Q: What does DFT (PBE) give for Vac(Sr)^0 in cubic TiSrO3 (35-atom supercell)?
A: The largest spin moment on one atom is 0.132 μB.

Q: What does DFT (PBE) give for a two-dimensional (2D) nanosheet of CrCl3?
A: The largest spin moment on one atom is 2.840 μB.

Q: What does r2SCAN meta-GGA give for O3-type CrNaS2?
A: The largest spin moment on one atom is 3.070 μB.
Experimentally, CrNaS2 (R-3m) has an ordered moment of 3 μB (O3-type layered, rhombohedral, for Cr, quoted experimental value).

Q: What does DFT (PBE) give for the (001) surface plane of bcc Fe (film 9.9 angstroms in thickness)?
A: The largest spin moment on one atom is 2.917 μB.